With DFT (r2SCAN), we obtain for Na3Sb [Pmm2, no. 25] (pressurized to 1 GPa) a volume of 26.9 Å^3/atom. Measurements on Na3Sb (P63/mmc) at ambient pressure find a volume of 29.48 Å³/atom (diffraction).